Calculated properties

Calculations on a S atom occupying an I lattice site in hexagonal TlBr₂I (No. 194) (substituted fraction x = 1/8) with PBEsol yield a net spin magnetisation per cell of 1.001 Bohr magnetons and a largest local spin magnetic moment μ_spin of 0.421 Bohr magnetons. With PBEsol, we obtain for a S atom occupying an I lattice site (site 1 of 3) in monoclinic CsBe₂I₅ (No. 5) (substituted fraction x = 1/20) a net spin magnetisation per cell of 1 Bohr magnetons and a largest local spin magnetic moment μ_spin of 0.294 Bohr magnetons. Calculations on tetragonal TaMoO₄ (110) (No. 109) (film 9.7 angstroms in thickness) with r2SCAN yield a calculated band gap of 0.00 eV. Calculations on tetragonal Rh₄Co (No. 139) with PBEsol+DMFT yield a long-time d-shell moment in the paramagnet (maximum over sites) of 0.929 Bohr magnetons, a largest instantaneous d-shell magnetic moment of 1.732 Bohr magnetons and a quasiparticle mass enhancement of 1.703. With r2SCAN, we obtain for the (110) surface of MgHf4Zr5 (P4/mmm) (8.9 Å film) a density of states within about 0.2 eV of the Fermi energy of 1.160 states/eV per atom. With r2SCAN, we obtain for a S atom occupying an O lattice site (3-fold site) in benitoite-type BaSi₄O₉ (substituted fraction x = 1/18) a cell parameter a of 6.594 Å, a cell parameter along the c axis of 9.518 Å, an average distance from the impurity site to the 2 nearest atoms of 2.229 Å and an atomic volume change ΔΩ/Ω0 of 4.311 %. Calculations on orthorhombic BiCrO₃ with LDA (remark: not the ground state) yield a largest local spin magnetic moment μ_spin of 2.949 Bohr magnetons. Experimentally, BiCrO3 (monoclinic distorted perovskite, C2/c) has an ordered moment of 2.55 μB (powder, for Cr, neutron diffraction). Calculations on Ag substituting for Pt (10-fold site) in YScPt2 (P21/m) (1 in 16) with OFR2 yield a density of states within about 0.4 eV of the Fermi energy of 0.544 states/eV per atom. Calculations on tetragonal AgCu₉ (110) (No. 123) (film 5.5 angstroms in thickness) with r2SCAN+D3(BJ)-ATM yield a WF of 4.62 eV. Calculations on Pb substituting for Si (site 1 of 2) in Ti2SiMoC4 (P3m1) (1 in 6) with r2SCAN yield a density of states within about 0.4 eV of the Fermi energy of 0.362 states/eV per atom. Calculations on tetragonal CrNi₂ (001) (No. 139) (film 5.3 angstroms in thickness) with MVS yield a calculated band gap of 0.00 eV. With HSE06, we obtain for the (110) surface of AlN (P42/mnm) (16.8 Å film) a mean distance to the closest neighbouring atom of 1.833 Å, a film thickness (nucleus to nucleus) of 14.65 Å and a minimum atomic pair distance r_min of 1.727 Å.